formula	space group	case	method	remark	result	experimental value
HfScN	P3m1	-	HISS	-	DOS within ~0.2 eV of EF 0.519 states/eV per atom; average Fermi velocity 3.805 10⁵ m/s	-
ZnCdGe2O6	C2/c	-	DFT (PBEsol)	-	static εr 9	-
Y2PdSe	R-3m	Cl substituting for Se, 1 in 7	MACE-MPA-0 (machine-learned potential)	-	substitution energy 0.4 eV	-
W3V3N4	P4mm	-	v2-sregTM	-	DOS within ~0.4 eV of EF 0.488 states/eV per atom	-
(110) Co2Mo2W surface	I4mm	d_slab = 10.9 Å	hybrid DFT (HSE06)	-	computed band gap Eg 0.0 eV	-
(100) Cs2TeCl4Br2 surface	I4/mmm	d_slab = 15.1 Å	BLYP	doubtful: it includes the strain energy of another functional's geometry	γ_surf 0.0 J/m²	-
potassium cuprate(III)	Cmcm	-	hybrid DFT (HSE06)	-	atomic volume 18 Å^3/atom	volume 17.39 Å³/atom (diffraction)
SnFe2Sr3O9	P-3	neutral Sr-site vacancy (site 1 of 2), 45 atoms per supercell	hybrid DFT (HSE06)	-	DOS within ~0.4 eV of EF 0.124 states/eV per atom; spin polarisation of the electronic states near the Fermi level 68.80 %; total spin moment ms of the cell 22 Bohr magnetons; largest atomic spin magnetic moment 3.489 Bohr magnetons	-